Computed values

## TaNi4Bi in P4/nmm, No. 129
r²SCAN results
calculated band gap Eg: 0.0 eV

## Pd2ZnSi in Fm-3m, No. 225
r²SCAN results
crystallographic density Dx: 9.23 g/cm³
formation energy with respect to competing phases: 96 meV per atom
cohesive energy per atom: 4.03 eV per atom
total DOS at the Fermi energy: 0.38 per eV per atom

## Y17Zr2N21 in P4mm
r²SCAN results
net magnetization: 0.0 μ_B/atom

## Ba24In16GaP31 in P1, No. 1
HSEsol results
net magnetization: 0.0 μ_B/atom

## Al7Sb3Te7 in R3, No. 146
r2SCAN+rVV10 results
atomic volume: 33 Å^3/atom

## Fe3Co3Si2 in Pn-3m, No. 224
r²SCAN results
crystallographic density Dx: 7.66 g/cm³
formation energy with respect to competing phases: 0 meV per atom
cohesive energy per atom: 5.07 eV per atom
total DOS at the Fermi energy: 0.18 per eV per atom

## Sr5Al2Sb6 in Pbam, No. 55
r2SCAN+rVV10 results
elastic shear modulus: 27 GPa
tensile modulus: 66 GPa
experiment: Sr5Al2Sb6 (Pnma): shear modulus 18.9 GPa (speed of sound)

## ordered RuTe0.5S1.5 in R3, No. 146
r2SCAN+rVV10 results
calculated band gap Eg: 0.6 eV

## ScNbO4 in C2/m, No. 12
GGA-PBEsol results
calculated minimum direct band gap: 3.73 eV
experiment: ScNbO4 (P2/c): optical gap 4.8 eV (from a fit with excitons, not a Tauc plot, at room temperature, by diffuse reflectance, on a powder)

## Cu2ThTi2O7 in Pnnm
HSE results
calculated minimum direct band gap: 2.01 eV
calculated Eg^SOC: 2.00 eV
crystallographic density Dx: 6.29 g/cm³
formation energy with respect to competing phases: 46 meV per atom

## NiV2O6 in C2/c, No. 15
r2SCAN+U+rVV10 results
atomic volume: 12 Å^3/atom
experiment: NiV2O6 (P-1): volume 10.88 Å³/atom (diffraction)

## ordered Ti2Sn0.25Ge1.75SbTe in Cmm2, No. 35
r²SCAN results
calculated band gap Eg: 0.0 eV